Simulation summary

| Crystal | Symmetry | Case | Functional | Remark | Computed band gap E_g [eV] | measured |
|---|---|---|---|---|---|---|
| ordered TiGa0.5Al0.5 | P4/mmm | uniaxially strained by +3% along [110] | rVV10 | - | 0.0 | - |
| SnWS3Te | P3m1 | - | PBE | - | 0.0 | - |
| B2 PtAl | Pm-3m | - | rev-vdW-DF2 | - | 0.0 | PtAl (cubic chiral B20 (FeSi type), P213): band gap = 0 eV (metallic, no gap) |
| AsTe | Fm-3m | -1% (001) biaxial strain | rev-vdW-DF2 | - | 0.0 | - |
| CsCdBr3 | P63/mmc | +2% uniaxial strain along [11-20] | PW91 | - | 2.9 | unstrained CsCdBr3 (P63/mmc): optical gap = 4.1 eV (experimental value quoted from earlier work) |
| Sn3N4 (tin(IV) nitride) | I-43d | - | HSEsol | - | 1.3 | Sn3N4 (γ, spinel, Fd-3m): band gap = 1.55 eV |
| NbBiLi2O6 | R3 | - | HSE06 | - | 2.7 | - |
| CuScF2Br2 | P4mm | on the lattice of CuScF2Cl2 | LDA | - | 0.0 | - |
| Zn2SnGeO6 | R3 | - | PBE | - | 2.0 | - |
| Al2Ta5C3 | R-3m | - | PBE | - | 0.0 | - |
| Ir2FeMoB2 | Pmn21 | - | LAK | - | 0.0 | - |
| GeBiSbSe4 | - | nanosheet | PBE | doubtful: so small a gap may close between the k-points | 0.1 | - |